- body-centered cubic tantalum metal: AM05 volume 17.6 Å³ per atom; vs measured: volume 18.01 Å³/atom (diffraction)
- fluorite terbium dioxide, 4f in valence: r2SCANh volume 11.9 Å³ per atom; vs measured: volume 11.81 Å³/atom (diffraction)
- B2 ScIr: PET-OMATPES (a learned potential that was trained on r2SCAN), at its own relaxed structure and not DFT's volume 16.7 Å³ per atom; vs measured: volume 16.48 Å³/atom (diffraction)
- defect chalcopyrite HgGa2S4 (space group I-4): r2SCAN+D4 volume 22.5 Å³ per atom; vs measured: volume 22.21 Å³/atom (diffraction)
- LaSbS2Br2 (space group P21/c): vdW-DF3-opt2 volume 27.7 Å³ per atom; vs measured: volume 28.48 Å³/atom (diffraction)
- KF (space group Fm-3m): B3LYP volume 19.6 Å³ per atom; vs measured: volume 19.11 Å³/atom (diffraction)
- BaSnS2 (space group P21/c): rev-vdW-DF2 volume 28.9 Å³ per atom; vs measured: volume 28.57 Å³/atom (diffraction)
- elpasolite cesium sodium bismuth chloride: AM05 volume 33.1 Å³ per atom; vs measured: volume 31.87 Å³/atom (298 K, diffraction)